1. Al₅C₃N [#186], +1% uniaxial deformation along [112̄0], cell otherwise fixed: HISS computed Eg (direct) 2.904 eV
2. BeAg₂SnO₄ [#82]: HSE06 computed Eg (direct) 1.641 eV
3. aluminum phosphide [#136], (100) biaxial strain, ε = +3%: HSE06 computed Eg (direct) 2.104 eV [lab value: unstrained AlP (F-43m): smallest direct gap 3.6 eV (298 K, at zone centre)]
4. ordered Sn₀.₃Ge₀.₁Si₀.₆ [#160], [0001]–[112̄0] shear strain: +3.38%: HSEsol computed Eg (direct) 0.464 eV, elastic strain energy 3.873 meV/atom, σ_shear 1.524 GPa
5. ScAgCr2O8 [I-4m2], at 7.5 GPa: LDA+U computed Eg (direct) 0.610 eV
6. HfAuIn [#216]: LDA computed Eg (direct) 0.747 eV
7. NaAgC₂ [#123]: PBE0 computed Eg (direct) 3.499 eV, G_VRH 18.89 GPa, Young's modulus E in the Hill approximation 48.62 GPa, C11 40.46 GPa, C12 11.17 GPa, C13 3.33 GPa
8. BeZn₃S₂Se₂ [#35], (001) biaxial strain, ε = -0.5%: r2SCAN computed Eg (direct) 2.712 eV
9. Ba₂LaBiO₆ [#225]: HSE06 computed Eg (direct) 4.054 eV [lab value: Ba2LaBiO6 (C2/m): band gap 1.6 eV (optical absorption)]
10. 2H-BaNiO3 [P63/mmc]: r²SCAN50 computed Eg (direct) 6.193 eV
11. SiGe3 [R3m], +3% biaxial strain in the (0001) plane, other dimensions held: HSE06 computed Eg (direct) 0.485 eV, elastic strain energy 23.75 meV/atom, average in-plane stress (tensile positive) 5.333 GPa
12. ordered ZrTa₀.₅Nb₀.₅O₄F [#3], (001) biaxial strain, ε = +2.25%: DD-RSH-CAM computed Eg (direct) 6.291 eV
13. Na₂ScO₆Br [#148], at the lattice parameters of Na₂ScO₆I: HSE06 computed Eg (direct) 2.570 eV
14. KZnSO₄F [#15]: evGW@r²SCAN computed Eg (direct) 8.335 eV
15. BaY₂S₂Se₂ [#66], at the lattice parameters of BaIn₂S₂Se₂: r²SCAN0 computed Eg (direct) 3.767 eV
16. ordered Si₀.₅Sn₀.₅ [#186], (0001) biaxial strain, ε = -1.5%: rMGGAC (remark: doubtful: the run may have ended in a false, metastable or unconverged electronic or spin state) computed Eg (direct) 1.532 eV
17. KAuGe₂ [#123]: r2SCAN computed Eg (direct) 0.488 eV
18. gallium nitride, [0001]–[11̄00] shear strain: +1.5%: HSE06 computed Eg (direct) 3.165 eV [lab value: unstrained GaN (2H, P63mc): band gap 3.44 eV (direct)]
19. KCu₃Se₂ [#164]: evGW@r²SCAN computed Eg (direct) 2.188 eV
20. In₅GaP₄Sb₂ [#21], ε_[010] = +0.5%, uniaxial: B1WC computed Eg (direct) 0.576 eV
21. B₂AsSb [#160], at the lattice parameters of B₂PSb: evGW0@r²SCAN computed Eg (direct) 2.300 eV
22. Ba2CaS3 [P-3m1]: DD-RSH-CAM computed Eg (direct) 4.010 eV
23. GaAl3PAs3 [Cm], -1.5% biaxial strain in the (010) plane: HSE06 computed Eg (direct) 2.403 eV
24. CsCl-type potassium hydride [#221]: r2SCAN computed Eg (direct) 4.153 eV
25. Ba₂ScSbO₆ [#225]: r²SCANh+SOC computed Eg (direct) 5.179 eV [lab value: band gap 4.2 eV (powder, diffuse reflectance)]
26. K₄CdAs₂ [#166]: HSE06@PBE computed Eg (direct) 1.344 eV
27. potassium thioantimonite [#160]: MS2 computed Eg (direct) 3.193 eV
28. ordered Cd₀.₃₇₅Hg₀.₂₅Zn₀.₃₇₅S [#156], P = 4.5 GPa: PBEsol computed Eg (direct) 0.634 eV
29. RbK₂TlBr₄ [#10]: HSE06 computed Eg (direct) 4.713 eV
30. yttrium oxyselenide [#164], (0001) biaxial strain, ε = +2.4%: GLLB-SC computed Eg (direct) 4.585 eV
31. wurtzite cadmium sulfide, -1.5% uniaxial deformation along [11̄00], cell otherwise fixed: HSE06 computed Eg (direct) 1.983 eV [lab value: unstrained CdS (P63mc): band gap 2.42 eV]
32. 2H-gallium arsenide: MS2 computed Eg (direct) 0.910 eV [lab value: GaAs (zincblende, F-43m): band gap 1.43 eV]